PBEsol predicts that Al4PSb3 (Pmm2) (under biaxial strain of +1% in the (001) plane) has a calculated direct band gap of 0.576 eV.
HSEsol gives Hf2O8SiZr (Cmmm) a calculated direct band gap of 4.194 eV.
PBE gives Ag2GeK2Se4 (Fddd) a calculated direct band gap of 1.113 eV.
HSE06@PBE predicts that InGa3Al2N6 (indium gallium aluminum nitride) (Cm) has a calculated direct band gap of 2.853 eV.
HSE06 gives BiVO4 (bismuth vanadium oxide) (P4/nbm) ((001) in-plane biaxial strain of +2%, no out-of-plane cell relaxation) a calculated direct band gap of 2.555 eV.
LDA gives wurtzite SeZn a calculated direct band gap of 1.335 eV. In the lab, it shows a band gap of 2.8 eV (wurtzite, 0 K, direct).
PBE predicts that AlSb (F-43m) (-1.5% biaxial strain in the (110) plane) has a calculated direct band gap of 1.319 eV. In experiments on unstrained AlSb (zincblende, F-43m), the smallest direct gap is 2.3 eV (295 K, critical point E0, electroreflectance).
r2SCAN predicts that GeO4Si (P2/c) (under biaxial strain of -1% in the (001) plane) has a calculated direct band gap of 3.788 eV.
GLLB-SC gives Cd3SeTe2 (P3m1) (-3.6% strain along the [0001] axis, no transverse cell relaxation) a calculated direct band gap of 1.154 eV.
PBEsol gives willemite-II Si3N4 (I-43d) a calculated direct band gap of 4.129 eV. In the lab, Si3N4 (c (cubic), Fd-3m) shows a band gap of 4.8 eV.
PBEsol gives CdHgZnTe3 (P3m1) (-1.2% biaxial strain in the (0001) plane) (remark: doubtful: the gap is so narrow that the bands may be crossed or inverted) a calculated direct band gap of 0.079 eV.
GW (G0W0 from LDA) gives lonsdaleite (C) (P63/mmc) a calculated direct band gap of 6.800 eV. Measurements on C (diamond, Fd-3m) find a smallest direct gap of 7.3 eV (298 K).
PBE predicts that cubic BaO3Zr (Pm-3m) (pressure: 8 GPa, input structure: P4mm) has a calculated direct band gap of 3.432 eV. Experimentally, BaO3Zr (cubic perovskite, Pm-3m) at ambient pressure has a smallest direct gap of 4.86 eV (UV-visible transmittance).
GW (G0W0 from PBE) gives HfSnS4 (hafnium tin sulfide) (P-3m1) (under biaxial strain of +1.2% in the (0001) plane) a calculated direct band gap of 2.614 eV.
PBEsol predicts that Cd4HgSe5 (I-4m2) (remark: doubtful: the gap is so narrow that the bands may be crossed or inverted) has a calculated direct band gap of 0.136 eV.
RPBE gives Ba2TiSnO6 (barium titanium tin oxide) (P4/mmm) (under uniaxial strain of +4.5% in the [110] direction) a calculated direct band gap of 1.893 eV.
RPBE gives Sr2CaCl6 (strontium calcium chloride) (I4/mmm) (lattice fixed to that of Ba2CaCl6) a calculated direct band gap of 4.306 eV.
GW (G0W0 from LDA) gives wurtzite BrCu a calculated direct band gap of 1.286 eV. In experiments on BrCu (zinc blende, F-43m), the band gap is 2.91 eV (300 K).
GW (G0W0 from PBE) predicts that C4HfSi2Ti (P3m1) (under biaxial strain of -1.5% in the (0001) plane) has a calculated direct band gap of 1.503 eV.
HSE06 predicts that BaCGeO (P3m1) (lattice fixed to that of PbGeCO) has a calculated direct band gap of 1.252 eV.
HSE06 predicts that Cu2O (copper oxide) (Pn-3m) has a calculated direct band gap of 2.080 eV. When it is measured, the band gap is 2.2 eV (direct).
HSE06 predicts that wurtzite InP has a calculated direct band gap of 1.328 eV. Experiment gives InP (P63mc) a band gap of 1.42 eV (nanostructure, 300 K, photoluminescence).
HSE06@PBE predicts that Pb2ZrHfO6 (lead zirconium hafnium oxide) (P4/mmm) has a calculated direct band gap of 3.511 eV.
GW (G0W0 from PBE) predicts that K3Sb (Fm-3m) (at 2 GPa) has a calculated direct band gap of 2.645 eV. Experimentally, K3Sb (hexagonal, P63/mmc) has a band gap of 1.1 eV (n-type photocathode).
LDA gives LaO3Sb (P21/m) a calculated direct band gap of 2.057 eV.
PBEsol predicts that Sr2NCl (R-3m) (-4.5% biaxial strain in the (0001) plane) has a calculated direct band gap of 1.652 eV.
LDA gives a two-dimensional crystal of ZrS2 (zirconium sulfide) a calculated direct band gap of 1.562 eV.
PBE gives Sr2ZrSnO6 (strontium zirconium tin oxide) (C2/m) (under biaxial strain of +0.75% in the (001) plane) a calculated direct band gap of 3.633 eV.
HSE06@PBE predicts that GaAlN2 (P3m1) (+1.5% uniaxial strain along [1-100]) has a calculated direct band gap of 4.113 eV.
LDA predicts that Zn2GaAl3O8 (zinc gallium aluminum oxide) (Cm) (under uniaxial strain of +3% in the [010] direction) has a calculated direct band gap of 2.200 eV.
PBE0@PBE gives rutile SnO2 (P42/mnm) (-3% uniaxial strain along [001]) a calculated direct band gap of 3.688 eV. Measurements on unstrained SnO2 (P42/mnm) find a band gap of 3.6 eV (bulk).
LDA+U predicts that SrTaSbO6 (F-43m) has a calculated direct band gap of 3.163 eV.